First-principles data

We ran PBEsol+D3(BJ) on Cd3MgS3Te in P3m1 (at 4 GPa) and found that its calculated minimum vertical band gap is 0.162 eV.

We ran PBEsol+D3 on ordered ZnSiP₁.₅As₀.₅ in C2 and found that its calculated minimum vertical band gap is 1.188 eV.

When Mg₂PbSe₂Te in Cmc2₁ is calculated with PBE0, the calculated minimum vertical band gap is 3.234 eV.

We ran DFT-HSE06 on LiAlSiGeO₆ in P2 ((010)-plane biaxial strain: +1%, cell clamped out of plane) and found that its calculated minimum vertical band gap is 6.354 eV, its hole effective mass (harmonic mean over directions) is 2.437 m0, its energy difference ΔE with respect to the unstrained lattice is 2.091 meV atom⁻¹ and its avg. in-plane stress (+ = tension) is 2.729 GPa.

When ordered Cd₀.₄Hg₀.₆S in R3m is calculated with DFT-HSE06, the calculated minimum vertical band gap is 0.948 eV.

When C14H12F12I2N2 in P-1 (at 6 GPa) is calculated with SCAN+rVV10, the calculated minimum vertical band gap is 4.015 eV.

When Y₃Ta₂N₅O₂ in I4/mmm is calculated with optB88-vdW, the calculated minimum vertical band gap is 0.476 eV.

In experiments on SnO2 (Pbcn), the band gap is 3.74 eV (film, optical transmission). When α-PbO2-type SnO2 in Pbcn (-2.4% uniaxial strain along [001]) is calculated with LAK, the calculated minimum vertical band gap is 2.532 eV.

We ran BLYP on In₂Ti₂O₇ in C2/m (-2% biaxial strain parallel to (001)) and found that its calculated minimum vertical band gap is 3.319 eV.

Experimentally, SrAl2O4 (P21) has an optical gap of 6.5 eV (onset of fundamental absorption in VUV spectra). When SrAl2O4 in P21/m is calculated with HSEsol, the calculated minimum vertical band gap is 6.309 eV.

We ran revM06 on Cd₂OSe in I-42d (at 4 GPa) and found that its calculated minimum vertical band gap is 2.388 eV.

We ran DFT-r2SCAN on SrCa₂Al₄O₉ in R32 and found that its calculated minimum vertical band gap is 3.896 eV.

When BaIn₂SnO₆ in R-3 is calculated with DFT-HSE06, the calculated minimum vertical band gap is 4.003 eV.

We ran LAK on Heusler TiRu₂Si and found that its calculated minimum vertical band gap is 0.834 eV.

Measurements on InSbSe3 (Pnma) find a band gap of 0.92 eV (optical measurement). When InSbSe3 in P3m1 is calculated with TASK, the calculated minimum vertical band gap is 1.143 eV.

We ran DD-RSH-CAM on CsSr2BiO5 in Immm and found that its calculated minimum vertical band gap is 4.316 eV.

We ran HSE12 on AlGaS₂Se in Cm and found that its calculated minimum vertical band gap is 2.568 eV.

We ran r2SCANh on LiTaS₃ in Pnma and found that its calculated minimum vertical band gap is 0.987 eV.

When Y6ScAlN8 in P2/m is calculated with evGW@r2SCAN, the calculated minimum vertical band gap is 0.886 eV and the median energy of optical transitions is 5.580 eV.

When Ca₂ScTaO₆ in P4/mmm is calculated with mBJ, the calculated minimum vertical band gap is 3.384 eV.

We ran SCAN on Sc₆S₂OSe₆ in Imm2 and found that its calculated minimum vertical band gap is 2.662 eV.

When ZrMnO₄ in P2₁/c (at 3 GPa) is calculated with DFT-HSE06, the calculated minimum vertical band gap is 2.439 eV and the maximum atom-resolved spin moment is 2.926 μ_B.

When Mg6GeO8 in Fm-3m is calculated with BLYP, the calculated minimum vertical band gap is 4.649 eV.

When ordered Ti₂Ru₃BiSb₀.₅As₀.₅ in Cm (-2% biaxial strain parallel to (001)) is calculated with DFT-HSE06, the calculated minimum vertical band gap is 0.779 eV.